DFT-HSE06 gives chalcopyrite MgSiP2 (+2% uniaxial strain parallel to [100]) a calculated smallest direct gap of 1.923 eV. In experiments on unstrained MgSiP2 (I-42d), the band gap is 2.2 eV.

DFT-r2SCAN gives In3Ga5Sb8 in R3m a frequency of the lowest Γ-point optical mode (negative values denote imaginary frequencies) of 21.55 1/cm, a lattice thermal conductivity (κxx + κyy + κzz)/3 at 300 K of 12.11 W/mK, a lattice thermal conductivity perpendicular to the c axis at 300 K of 13.21 W/mK, a c-axis κ_lat at 300 K of 9.903 W/mK and an average κL at 300 K (isotopically pure) of 12.25 W/mK.

DFT (LDA) gives NbS2H in R3m a calculated smallest direct gap of 1.865 eV.

HSEsol predicts that BaAuGaGe2 in I-4m2 has a calculated VBM–CBM gap of 0.00 eV.

PBEsol+DMFT predicts that VMo2CrO6 in R3 has a largest local d moment surviving at long times in the paramagnet of 0.446 μ_B, a largest instantaneous d-shell magnetic moment of 1.866 μ_B and a mass enhancement factor of 1.483.

DFT-r2SCAN predicts that ZrSi2CGe2 in Imm2 (biaxial ε∥ = -1.5%, (100) plane) has a density of states within about 0.2 eV of the Fermi energy of 0.288 states/eV per atom and a mean in-plane normal stress in the tension-positive convention of -2.010 GPa.

DFT-PBEsol predicts that CoNiB2 in Pmn2_1 has a bulk elastic modulus of 304 GPa.

DFT-r2SCAN gives Ba6STeSe4 in C2/m a static relative permittivity of 12.9.

PBEsol0 predicts that Sc3GaN4 in Pmmm (+2.4% biaxial strain in the (010) plane) has a calculated smallest direct gap of 2.173 eV.

HSE12s gives CaZnP in C2/m (+3% uniaxial strain along [010]) a frequency of the lowest Γ-point optical mode (negative values denote imaginary frequencies) of 123.4 1/cm.

DFT-HSE06 gives P2OSeS in P1 (keeping the As2OSeS lattice) (remark: doubtful: two programs disagree under PBEsol) a calculated VBM–CBM gap of 2.34 eV.

DFT-HSE06 gives MgPd2Ga in Cmcm a formation enthalpy of -0.86 eV atom⁻¹.

DFT-r2SCAN predicts that Ni in Pm-3n has a mean atomic volume of 10.7 Å³ per atom. Experiment gives Ni (Fm-3m) a volume of 10.94 Å³/atom (293 K, diffraction).

PBEsol+D3(BJ) gives anti-K2NiF4-type Ca4Bi2O (+4.5% shear deformation between [100] and [001]) a frequency of the lowest Γ-point optical mode (negative values denote imaginary frequencies) of 61.45 1/cm.

MACE-MPA-0 (machine-learned potential) predicts that lithium niobate-type MgTiO3 has a formation enthalpy of -3.09 eV atom⁻¹. Experimentally, MgTiO3 (R-3) has a formation enthalpy of -1570 kJ/mol (298 K, Kubaschewski's thermochemical tables).

DFT-PBEsol gives LaYRuPd in F-43m a frequency of the lowest Γ-point optical mode (negative values denote imaginary frequencies) of 68.35 1/cm and an electron mean free path λ (300 K) of 8.598 nm.